RuNiAl2 (P4/mmm, No. 123) | PBE | volume 13 Å³/atom
Ni3Fe (Pmmn, No. 59) | PBE | volume 11 Å³/atom [experiment: Ni3Fe (Pm-3m): volume 11.14 Å³/atom (diffraction)]
TaWCN (P3m1) | SevenNet-0 (machine-learned potential) (remark: without LO-TO splitting) | ω_max(Γ) 737 cm-1
hcp Cd (P63/mmc), at 2 GPa | PBEsol | basal-plane ρλ 12.49 10⁻¹⁶ Ω m² | ρ0 × λ (∥ c) 10.42 10⁻¹⁶ Ω m²
MoTe2 (molybdenum ditelluride), freestanding sheet, +4.5% in-plane uniaxial strain perpendicular to the shortest lattice vector | PBEsol | ionization potential (IP) 5.0 eV
Na4SrCS (P-6m2, No. 187) | LAK | calculated bandgap 0.0 eV
Mg2SnSiO6 (R3, No. 146) | rigid-ion Morse (force field) | wavenumber of the lowest-lying optical phonon at the Brillouin zone centre (negative if imaginary) 185.9 cm-1
CuAu-ordered GaAlAs2, +2% biaxial strain parallel to (001), zero out-of-plane strain | LDA (remark: without LO-TO splitting) | ω_max(Γ) 359 cm-1
MnPdAsCl (P3m1), at 4 GPa | PBE | Fermi velocity averaged over the Fermi surface 2.873 10⁵ m/s | largest local spin magnetic moment μ_spin 2.878 μB
AgLiTaNbO6 (R3, No. 146), uniaxial [0001] strain of -1% | PBE | volume 12 Å³/atom
antiperovskite Sc3InC (Pm-3m, No. 221) | RPBE | bulk modulus 92 GPa
SiO2 (silica) (C2/c, No. 15), +0.8% (010) biaxial strain | AM05 | ΔE vs. the undeformed cell 0.116 meV per atom | mean in-plane stress σ∥ (positive = tensile) 0.690 GPa
NaAuTe (P4/nmm, No. 129) | LDA | volume 23 Å³/atom [experiment: NaAuTe (P63/mmc): volume 25.54 Å³/atom (diffraction)]
Fe3CoPt3Ni5 (Pmm2) | PET-OMat-S (machine-learned potential) | formation enthalpy -0.2 eV atom⁻¹
Ga2SeS (P63mc), +2% uniaxial strain along [1-100], other dimensions held | PBE+D3(BJ) (remark: doubtful) | static εr 10
PtSn4 (Ccce), -1.5% uniaxial strain along [001] | r2SCAN (remark: doubtful: the k-mesh, or the interpolation on it, may be too coarse) | length of lattice vector a 6.480 angstrom | cell parameter along the c axis 6.361 angstrom [experiment: PtSn4 (orthorhombic PtSn4 type, Ccce): a = 6.421, b = 11.359, c = 6.377 Å (single crystal, 300 K, Ccca setting, single-crystal X-ray diffraction, on the paper's own axes)]
GaInY2N4 (P2/m) | MACE-MPA-0 (machine-learned potential) | bulk modulus 145 GPa
Pb2ZrTiO6 (Imm2) | PBEsol | volume 13 Å³/atom
Ta2O5 (tantalum pentoxide) (Cmmm, No. 65), Cmmm symmetry prior to relaxation | HSE06@PBE | calculated bandgap 4.0 eV [experiment: Ta2O5 (phase not stated): band gap 4.0 eV (n-type)]
SnGe (P63mc) | PBE (remark: doubtful) | electronic DOS in a window of about ±0.2 eV centered on the Fermi energy 0.033 states/eV per atom
Sr2CaTi3O9 (Cmmm, No. 65), uniaxial [010] strain of +2% | LDA | volume 11 Å³/atom
Hf4AuCu (C2/m), -2% biaxial strain in the (001) plane | PBE | electronic DOS in a window of about ±0.2 eV centered on the Fermi energy 0.487 states/eV per atom | ΔE vs. the undeformed cell 9.875 meV per atom | mean in-plane stress σ∥ (positive = tensile) -4.052 GPa
rutile WO2 (P42/mnm) | PBEsol | electronic DOS in a window of about ±0.2 eV centered on the Fermi energy 0.294 states/eV per atom | Hill-averaged shear modulus GH 157.9 GPa | VRH-averaged elastic modulus E 405.5 GPa | elastic constant C11 456.0 GPa | elastic constant C12 345.5 GPa | elastic constant C13 169.8 GPa
ZrMn6Al3As3 (P-6m2, No. 187) | LDA (remark: doubtful: it includes the strain energy of another functional's geometry) | formation enthalpy -0.3 eV atom⁻¹
TaW2MoSe8 (Pmm2, No. 25), -2% (010) biaxial strain | GFN1-xTB (tight binding) | volume 18 Å³/atom
Ti2CSi (R-3m, No. 166), -1.6% (0001) biaxial strain | PBEsol | (0001) out-of-plane strain 1.107 %
GeSi3O8 (Immm, No. 71), [010], [100] shear strain component = +6.75% | PBEsol | wavenumber of the lowest-lying optical phonon at the Brillouin zone centre (negative if imaginary) 193.6 cm-1
alpha-lead fluoride (Pnma, No. 62), -0.5% (010) biaxial strain | PBEsol | me* 0.88 m_0
TaW (Cmmm) | rev-vdW-DF2 | wavenumber of the lowest-lying optical phonon at the Brillouin zone centre (negative if imaginary) 137.5 cm-1
WC-type vanadium carbide, +2% biaxial strain parallel to (0001), zero out-of-plane strain | PBEsol | mean nearest-neighbor separation 2.119 angstrom | distance from carbon to the closest atom in its first coordination shell 2.119 angstrom | longest C–X distance (X = first-shell neighbor) 2.119 angstrom
RbTl7Mn2O6 (C2/m, No. 12) | PBE+U | total magnetic moment per atom 0.0 μ_B/atom
LuScO3 (P2/m) | PBEsol | volume 12 Å³/atom